Formula & Symmetry & Case & Functional & Remark & Result & measured \\
\hline
1T-zirconium(IV) telluride & - & +1% strain applied along the [11$\bar{2}$0] axis & r2SCAN+D3(BJ) & - & volume 31 Å³/atom & - \\
L21 VNi$_{2}$Al & - & - & OFR2 & - & reflectance at 589 nm 53.57 %; refractive index at 589 nm 5.008; extinction coefficient at 589 nm 2.655; refractive index at 193 nm 1.774; extinction coefficient at 193 nm 1.907 & - \\
MgZnSn$_{2}$As$_{4}$ & Pc, no. 7 & - & DFT (PBEsol) & without LO-TO splitting & highest zone-center phonon 294 cm-1 & - \\
Ti5In & P4/mmm & - & DFT (PBEsol) & without LO-TO splitting & highest zone-center phonon 257 cm-1 & - \\
Au2InCuSb2 & R3m & - & DFT (PBEsol) & doubtful: the cell is unstable against strain in DFT & elastic constant C11 70.45 GPa; elastic constant C12 118.6 GPa; elastic constant C13 80.19 GPa; elastic constant C33 89.26 GPa; elastic constant C44 -27.71 GPa & - \\
Cd$_{5}$HgS$_{5}$Se & P3m1, no. 156 & - & r2SCAN meta-GGA & - & lowest optical phonon at the zone centre (negative if imaginary) 19.07 cm⁻¹; mean lattice thermal conductivity at 300 K 2.604 W/(m K); lattice thermal conductivity across the c axis at 300 K 3.292 W/(m K); mean lattice thermal conductivity at 300 K with a single isotope of each element 2.681 W/(m K) & - \\
GeMoCSn & P-4m2 & - & r2SCAN meta-GGA & - & lowest optical phonon at the zone centre (negative if imaginary) 23.91 cm⁻¹ & - \\
ZrAgGa & Amm2, no. 38 & - & HSE06 hybrid DFT & - & calculated band gap 0.0 eV & - \\
InGaPSb & Pmm2, no. 25 & +3% strain along [100], no Poisson relaxation & r2SCAN meta-GGA & without LO-TO splitting & highest zone-center phonon 307 cm-1 & - \\
AgLaPt & P4/nmm, no. 129 & - & r2SCAN meta-GGA & - & density of states within about 0.2 eV of the Fermi level 0.428 states/eV per atom; Drude plasma energy (mean over directions) 4.359 eV; Drude plasma energy (in the basal plane) 4.489 eV; Drude plasma energy (along c) 4.085 eV; resistivity times mean free path, ρλ (mean over directions) 16.59 10⁻¹⁶ Ω m²; resistivity times mean free path, ρλ (in the basal plane) 16.31 10⁻¹⁶ Ω m² & - \\
ZrTaS$_{4}$ & Cm, no. 8 & - & r2SCAN-L & - & density of states within about 0.2 eV of the Fermi level 0.870 states/eV per atom & - \\
MgZnSeS & P1, no. 1 & +2.4% equibiaxial strain in (001), other strain components zero & B3LYP & - & calculated band gap 3.1 eV & - \\
ordered Hg$_{0.375}$Zn$_{0.625}$S & P3m1, no. 156 & - & PET-OMat-S (machine-learned potential) & - & formation energy -0.5 eV/atom & - \\
PbSnSeS & C2/m, no. 12 & - & r2SCAN meta-GGA & - & volume 27 Å³/atom & - \\
LiTlZrF$_{6}$ & P312, no. 149 & -1.5% (0001) biaxial strain & HSE06 hybrid DFT & - & calculated band gap 6.7 eV & - \\
α-molybdenum monoboride & - & +1.6% equibiaxial strain in (100), other strain components zero & OFR2 & - & density of states within about 0.2 eV of the Fermi level 0.352 states/eV per atom; energy relative to the unstrained cell 11.72 meV/atom; mean in-plane stress, positive in tension 11.31 GPa & - \\
MgZnHg2S4 & I-42m & - & DFT (PBEsol) & without LO-TO splitting & highest zone-center phonon 333 cm-1 & - \\
SrCa$_{3}$Au$_{4}$Sb$_{4}$ & Fmm2, no. 42 & - & PET-OMAD-S (machine-learned potential) & - & bulk modulus 53 GPa & - \\
NbPtCu4 & F-43m & - & r2SCAN+SOC & - & volume 13 Å³/atom & - \\
BaAu2InSn & I-4m2 & - & r2SCAN+SOC & - & formation energy -0.6 eV/atom & - \\
Ba$_{2}$Cu$_{2}$Cd$_{2}$S$_{5}$ & C2/m, no. 12 & +1% strain applied along the [001] axis & DD-RSH-CAM+SOC & - & calculated band gap 2.7 eV & unstrained Ba2Cu2Cd2S5 (C2/m): band gap 2.21 eV (UV-vis diffuse reflectance) \\
Ca$_{3}$Fe$_{2}$PbO$_{9}$ & P$\bar{3}$m1, no. 164 & - & DFT-LDA & - & magnetic moment 0.4 μB/atom & - \\
Au2CrO2 & P-3m1 & - & AM05 & doubtful: the k-mesh, or the interpolation on it, may be too coarse & magnetic moment 0.5 μB/atom & - \\
LaPdZn2Al & Imm2 & - & r2SCAN meta-GGA & - & lattice constant a 4.169 Å; lattice constant b 4.321 Å; lattice constant c 10.94 Å; density 6.792 g/cm³; mean distance to the nearest neighbour 2.675 Å & - \\